Calculated properties

Task: estimate the r²SCAN result for monoclinic Cr-Co compound CrCo2 [#8] (at 12 GPa) (remark: doubtful).
Answer: computed band gap 0.0 eV

Q: What does r2SCAN+D3(BJ) give for tetragonal germanium disulphide (GeS2) [#137] (uniaxially strained by +3% along [001])?
A: The energy relative to the unstrained cell is 1.424 meV/atom and the uniaxial stress, positive in tension is 0.646 GPa.

Task: estimate the MACE-MPA-0 (machine-learned potential) result for hexagonal cobalt rhenium arsenide CoReAs2 [#194].
Answer: bulk modulus 198 GPa

Task: estimate the GGA-PBEsol result for VMo5 [Cmmm].
Answer: volume 15 Å³/atom

Task: estimate the GGA-PBEsol result for VFe3 [Pm-3m] (remark: doubtful).
Answer: bulk modulus 245 GPa

Q: What does r²SCAN give for MoRu4Co3 [Cmm2] (at 4.5 GPa)?
A: The lattice constant a is 5.303 Å, the lattice constant b is 8.276 Å, the lattice constant c is 4.585 Å, the density is 11.17 g/cm³, the mean distance to the nearest neighbour is 2.547 Å and the shortest distance from Co to its first shell of neighbours is 2.524 Å.

Task: estimate the HSE result for rhombohedral triiron tetrasulfide (Fe3S4) [#166] (at the lattice parameters of Bi3S4).
Answer: density of states within about 0.2 eV of the Fermi level 0.411 states/eV per atom, spin polarisation near the Fermi level 39.77 % and largest spin moment on one atom 3.735 μB
When unstrained Fe3S4 (Fd-3m) is measured, the ordered moment is 3 μB (for Fe, 10 K, neutron powder diffraction).

Task: estimate the HSE result for rhombohedral Hf-W compound Hf5W2 [#166].
Answer: energy of formation 0.2 eV/atom

Task: estimate the r²SCAN result for cubic Y-Fe-In compound Y3FeIn [#221].
Answer: energy of formation 0.0 eV/atom

Task: estimate the HISS result for orthorhombic Co-Ni-Pt-Al compound Co2NiPtAl4 [#25].
Answer: net moment 0.3 μB/atom

Q: What does r²SCAN give for epsilon1-Cu3Ge [Pmmn] (+2.4% uniaxial strain along [010])?
A: The computed band gap is 0.0 eV.

Task: estimate the DFT-LDA result for orthorhombic carbon dioxide (CO2) [#60] (at 6 GPa).
Answer: volume 10 Å³/atom
As measured, CO2 (Pa-3) at ambient pressure has a volume of 14.82 Å³/atom (150 K, diffraction).

Q: What does GGA-PBEsol give for Fe8Ag [I4/mmm] (-1.2% biaxial strain in the (001) plane)?
A: The density of states within about 0.2 eV of the Fermi level is 1.000 states/eV per atom, the spin polarisation near the Fermi level is -13.04 %, the largest spin moment on one atom is 2.430 μB, the energy relative to the unstrained cell is 1.356 meV/atom and the mean in-plane stress, positive in tension is -1.688 GPa.

Task: estimate the r²SCAN result for a freestanding sheet of hafnium zirconium tantalum sulfide HfZrTaS6 (biaxial in-plane strain ε = +2.4%).
Answer: mean distance to the nearest neighbour 2.516 Å, height between the outermost atoms 2.892 Å, shortest distance from Zr to its first shell of neighbours 2.567 Å and longest distance from Zr to its first shell of neighbours 2.602 Å

Q: What does GGA-PBEsol give for monoclinic Al8N4AsP3 [#8] (uniaxially strained by +1.5% along [010])?
A: The volume is 15 Å³/atom.

Task: estimate the r²SCAN result for trigonal Zr2Hf2CN3 [#156] (under biaxial strain of +3% in the (0001) plane, other dimensions fixed) (remark: doubtful).
Answer: energy relative to the unstrained cell 41.02 meV/atom

Task: estimate the SOGGA11 result for triclinic C6H14P4O4Te2 [#2] (remark: doubtful: it includes the strain energy of another functional's geometry).
Answer: energy of formation 0.0 eV/atom

Q: What does r²SCAN give for orthorhombic hafnium titanium vanadium germanide HfTiV2Ge2 [#65]?
A: The volume is 16 Å³/atom.

Task: estimate the OFR2 result for tetragonal V-Pd compound V5Pd [#123].
Answer: density of states within about 0.2 eV of the Fermi level 1.080 states/eV per atom

Q: What does GGA-PBEsol give for orthorhombic NbTaSr4N2O6 [#38]?
A: The onset of strong absorption (10 per μm) is 3.082 eV, the reflectance at 589 nm is 18.98 %, the refractive index at 589 nm is 2.532, the extinction coefficient at 589 nm is 0.157, the refractive index at 193 nm is 2.042 and the extinction coefficient at 193 nm is 0.935.

Q: What does r2SCAN+D3(BJ) give for monoclinic C6H8N2O2 [#14] (under biaxial strain of +2% in the (010) plane, other dimensions fixed)?
A: The computed smallest direct gap is 2.545 eV.

Q: What does PBEsol+DMFT give for hexagonal Ti3GeN2 [#194] (under biaxial strain of -2.25% in the (11-20) plane)?
A: The largest lasting moment of a d shell in the paramagnet is 0.059 μB, the largest instantaneous moment of a d shell is 1.549 μB and the mass enhancement of the quasiparticles is 1.168.

Task: estimate the GGA-PBEsol result for AgZn2InSe4 [Pm] (on the lattice of AgZn2GaSe4).
Answer: mean distance to the nearest neighbour 2.424 Å and mean distance from the In site to its 4 nearest neighbours 2.580 Å

Q: What does HSE give for NiAs-type niobium(II) sulfide (at 5 GPa)?
A: The computed band gap is 0.0 eV.

Task: estimate the GGA-PBEsol result for rhombohedral NiBaS2O8 [#148] (at the lattice parameters of BaNiSe2O8).
Answer: net moment 0.2 μB/atom

Task: estimate the GGA-PBEsol result for orthorhombic Ti-Pd-Cu compound Ti4PdCu [#65].
Answer: volume 15 Å³/atom

Q: What does DFT-LDA give for monoclinic zirconium titanium chromium nitride Zr2Ti2CrN5 [#8] (120° spiral spin structure) (remark: doubtful: it includes the strain energy of another functional's geometry)?
A: The energy relative to the parallel start is 147.4 meV per Cr atom.

Task: estimate the GGA-PBEsol result for Fe6PtPdNi2 [P4mm] (-4.5% biaxial strain in the (001) plane, other dimensions held).
Answer: density of states within about 0.2 eV of the Fermi level 0.860 states/eV per atom, spin polarisation near the Fermi level -3.92 %, largest spin moment on one atom 2.641 μB, energy relative to the unstrained cell 48.51 meV/atom and mean in-plane stress, positive in tension -15.57 GPa

Task: estimate the DFT-LDA result for MnIr3O8 [R-3m] (+2% uniaxial strain along [11-20]).
Answer: net moment 0.2 μB/atom

Task: estimate the GGA-PBEsol result for tetragonal Nb-Fe-Zn compound Nb2FeZn [#123].
Answer: energy of formation 0.0 eV/atom

Task: estimate the AM05 result for Cd4ZnS5 [I-4m2] (remark: doubtful: it includes the strain energy of another functional's geometry).
Answer: energy of formation -0.6 eV/atom

Task: estimate the r²SCAN result for rhombohedral indium gallium aluminum phosphide InGa3Al3P7 [#160].
Answer: energy of formation -0.6 eV/atom